Simulation summary

With DFT-r2SCAN, we obtain for FeAsP [Pmn21] a ρ of 6.50 g cm⁻³, an energy above the convex hull of competing phases of 31 meV/atom and a cohesive energy per atom of 3.91 eV atom⁻¹.

Calculations on CrVO₄ (chromium vanadate) [I4₁md] with DFT-PBE yield a highest magnetic moment on any atom of 2.04 μB, a J_s of 0.59 T, a magnitude of the spin polarization at the Fermi level of 99 % and an E(lowest non-FM order) − E(FM) of 18 meV per magnetic atom. Experimentally, CrVO4 (Cmcm) has an ordered moment of 2.1 μB (powder, for Cr, 4.2 K, low-resolution neutron diffraction).

Calculations on Ga₂ZrBr₆ [P3̄] with r2SCAN+rVV10 yield a net spin moment of 0.00 μB/atom.

With DFT-r2SCAN, we obtain for Mn₂FeGe [Cmcm] a highest magnetic moment on any atom of 3.18 μB, a J_s of 1.92 T, a magnitude of the spin polarization at the Fermi level of 14 % and an E(lowest non-FM order) − E(FM) of 40 meV per magnetic atom.

Calculations on Ga2HfS4 [P3m1] with DFT-HSE06 yield a theoretical direct band gap of 2.37 eV.

Calculations on Cu3Ni2S12 [P2/m] with r2SCAN+rVV10 yield a ρ of 4.14 g cm⁻³, an energy above the convex hull of competing phases of 28 meV/atom, a cohesive energy per atom of 3.73 eV atom⁻¹ and a DOS(E_F) of 0.38 per eV per atom.

Calculations on SiH₃(OH) [Cc] with rev-vdW-DF2 yield a ρ of 1.19 g cm⁻³.

With DFT-PBE, we obtain for BaZrN₂ [P4/nmm] a ρ of 5.78 g cm⁻³, an energy above the convex hull of competing phases of -126 meV/atom and a cohesive energy per atom of 5.95 eV atom⁻¹.

With PBEsol+DMFT at 600 K with a fixed double counting, paramagnetic, we obtain for Rb₃Co₂O₅ [Cm] (double counting: fixed, kelvin: 600) a paramagnetic DMFT band gap of 0.0 eV, a DMFT long-time local moment along one axis in the paramagnetic state, maximum over sites of 2.3 μB and a maximum instantaneous local moment along a single axis (DMFT) of 2.59 μB.

With r2SCAN+rVV10, we obtain for GdBrF [R3m] a theoretical direct band gap of 2.04 eV.

Calculations on LiPd2Sn [Fm-3m] with DFT-r2SCAN yield a ρ of 9.00 g cm⁻³, an energy above the convex hull of competing phases of -61 meV/atom and a DOS(E_F) of 0.38 per eV per atom.

With r2SCAN+U, we obtain for BaLaBiMnO₆ [P2₁] a cell volume per atom of 14.2 Å^3/atom.

Calculations on Ba₂Ni₃Pd₁₂Ag₂ [R3̄m] (spin-paired calculation) with DFT-r2SCAN yield a ρ of 10.01 g cm⁻³, a cohesive energy per atom of 4.02 eV atom⁻¹ and a DOS(E_F) of 1.28 per eV per atom.

Calculations on LuSBr [Pmmn] with an optimally tuned hybrid with spin-orbit coupling yield a theoretical band gap of 4.65 eV.

Calculations on LuHS₂ [Cmc2₁] with rev-vdW-DF2 yield a cell volume per atom of 21.6 Å^3/atom.

Calculations on YMoC₂ [Pnma] with DFT-r2SCAN yield a formation energy per atom of -0.36 eV atom⁻¹.

Calculations on YCr₄P₂ [P4₂/mnm] (double counting: fixed, kelvin: 600) with PBEsol+DMFT at 600 K with a fixed double counting yield a magnetic-ion PDOS normalized to the total DOS at the poorer DMFT gap edge (0 when the gap is absent or determined by a wide band) of 0.0 %.

Calculations on YMnBe [P6₃/mmc] with DFT-r2SCAN yield a ρ of 4.40 g cm⁻³, an energy above the convex hull of competing phases of 184 meV/atom, a cohesive energy per atom of 3.67 eV atom⁻¹ and a DOS(E_F) of 0.64 per eV per atom.

Calculations on FeCr₃S₆ [R3] with DFT-r2SCAN yield a highest magnetic moment on any atom of 3.40 μB, a J_s of 0.25 T and an E(lowest non-FM order) − E(FM) of -145 meV per magnetic atom.

With DFT-r2SCAN, we obtain for Os₂MnSi [Fm3̄m] a net spin moment of 0.00 μB/atom.

Calculations on CaHfF₆ [Fm3̄m] with DD-RSH-CAM with spin-orbit coupling yield a theoretical band gap of 14.44 eV.

With DFT-HSE06, we obtain for Ba₂HfS₄ [I4/mmm] a theoretical direct band gap of 1.78 eV.

With DFT-PBE, we obtain for Ti₂FeAl [Fm3̄m] a cell volume per atom of 14.9 Å^3/atom.

With DFT-PBE, we obtain for PuPtAu [Imma] a ρ of 17.31 g cm⁻³, an energy above the convex hull of competing phases of 81 meV/atom, a cohesive energy per atom of 4.58 eV atom⁻¹ and a DOS(E_F) of 3.29 per eV per atom.